Mn₂InB₂ (#65); DFT-PBEsol; density of states within about 0.2 eV of the Fermi level: 0.734 states/eV per atom
ilmenite-type MgGeO₃ (#148), +1.5% [112̄0] uniaxial strain; DFT (LDA); mean transverse strain: -0.398 %
FeOCl (#13); rev-vdW-DF2; lattice constant a: 3.351 Å; lattice constant b: 7.799 Å; lattice constant c: 4.913 Å; density: 3.729 g/cm³; mean distance to the nearest neighbour: 2.054 Å; β of the conventional cell: 131.9 ° [experimental value: FeOCl (Pmmn): density 3.606 g/cm³ (single crystal, X-ray density)]
LaHfNO2 (Pmma); mBJ; electron effective mass: 2.00 m_e
GeSi₄C₄Sn (#156), (101̄0)-plane biaxial strain: -2%; DFT-PBEsol; density of states within about 0.2 eV of the Fermi level: 0.120 states/eV per atom; energy relative to the unstrained cell: 10.61 meV/atom; mean in-plane stress, positive in tension: -6.744 GPa
Na3YCl6 (Fm-3m); DFT (LDA) (remark: doubtful: it includes the strain energy of another functional's geometry); energy relative to the P21/c structure: 164.8 meV/atom
Ba₂H₃NO₆ (#189), +2% [0001] uniaxial strain, lateral dimensions fixed; HSE06@PBE; theoretical smallest direct gap: 4.560 eV
Mn₂TiO₅ (#63); PBE+U; volume: 11.9 Å³/atom
WPtSi (#62); DFT-PBEsol (remark: without LO-TO splitting); highest zone-center phonon: 442 cm-1
NbP (#109), -1% [110] uniaxial strain; WC; energy relative to the unstrained cell: 1.834 meV/atom; uniaxial stress, positive in tension: -3.729 GPa
Er₃Nd₅CoGa₃ (#186); DFT-PBE; volume: 26.8 Å³/atom
HfVN₂ (#123); AM05 (remark: doubtful); magnetic moment: 0.13 μB/atom
WNb3 (P4/mmm), +1.6% biaxial strain in the (100) plane; DFT-PBE; density of states within about 0.2 eV of the Fermi level: 1.056 states/eV per atom
Ca2CuGe (Amm2); PET-OMat-S (machine-learned potential); lowest optical phonon at the zone centre (negative if imaginary): 94.44 cm⁻¹
Hg4SeTe3 (R3m), +0.5% uniaxial strain along [0001]; DFT-PBE; lattice constant a: 4.641 Å; lattice constant c: 45.69 Å; density: 7.388 g/cm³; mean distance to the nearest neighbour: 2.821 Å; shortest distance from Te to its first shell of neighbours: 2.869 Å; longest distance from Te to its first shell of neighbours: 2.898 Å
RbKCa2F6 (Fm-3m); DFT-PBE (remark: doubtful); hole mass (harmonic mean over directions): 3.751 m_e
RbAuSe (#63); DFT-PBE; lattice constant a: 6.947 Å; lattice constant b: 8.418 Å; lattice constant c: 7.298 Å; density: 5.625 g/cm³; mean distance to the nearest neighbour: 2.804 Å; shortest distance from Rb to its first shell of neighbours: 3.509 Å [experimental value: a = 6.782, b = 8.332, c = 6.744 Å (diffraction, on the paper's own axes)]
HfGeO₄ (#65); WC; electron effective mass: 0.32 m_e
Mg₃Zn₂Se₅ (#12); DFT-PBEsol; hole mass (harmonic mean over directions): 0.397 m_e
ReFeNi₂ (#47); MACE-MPA-0 (machine-learned potential) (remark: not the ground state); bulk modulus: 222 GPa
LiTaO3 (P4/mbm); DFT-PBE; energy relative to the R3c structure: 90.68 meV/atom
Ga₅AlAs₆ (#8), +1.6% [001] uniaxial strain, lateral dimensions fixed; DFT-PBEsol; hole mass (harmonic mean over directions): 0.072 m_e; energy relative to the unstrained cell: 2.307 meV/atom; uniaxial stress, positive in tension: 2.050 GPa
Pt₃PO₄F₃ (#146); PBE0@PBE; theoretical smallest direct gap: 3.049 eV
KRbFBr (#47), at 2 GPa; DFT (LDA); volume: 23.2 Å³/atom
LaPtZnGa (#160); PET-OMAD-S (machine-learned potential); shear modulus (Hill average): 20.39 GPa; Young's modulus (Hill average): 56.78 GPa; elastic constant C11: 133.1 GPa; elastic constant C12: 104.1 GPa; elastic constant C13: 62.51 GPa; elastic constant C33: 98.60 GPa
NbW6 (Fmmm); PET-MAD-S 1.6 (machine-learned potential); bulk modulus: 213 GPa
LaAgOS (#156), at 1.5 GPa; DFT-PBEsol; volume: 21.0 Å³/atom [experimental value: LaAgOS (P4/nmm) at ambient pressure: volume 18.74 Å³/atom (diffraction)]
Ga₂NAs (#156), (101̄0)-plane biaxial strain: +1%; DFT-PBE; lattice constant c: 6.159 Å; density: 5.384 g/cm³; mean distance to the nearest neighbour: 2.120 Å; shortest distance from Ga to its first shell of neighbours: 1.980 Å; longest distance from Ga to its first shell of neighbours: 2.176 Å; strain normal to the (10-10) plane: -0.753 %
Ir₂Cu (#225), at 20 GPa; PW91; density of states within about 0.2 eV of the Fermi level: 1.397 states/eV per atom; mean Fermi velocity: 3.697 10⁵ m/s
InGaN2 (Pmc21), -1.5% uniaxial strain along [001]; DFT-PBE; energy relative to the unstrained cell: 2.410 meV/atom
AuAgCd₆ (#166); PET-OMAD-S (machine-learned potential); elastic constant C11: 113.9 GPa; elastic constant C12: 72.38 GPa; elastic constant C13: 58.72 GPa; elastic constant C33: 126.7 GPa; elastic constant C44: 7.48 GPa
K2Te (Fm-3m); GW (G0W0@PBE); theoretical smallest direct gap: 3.740 eV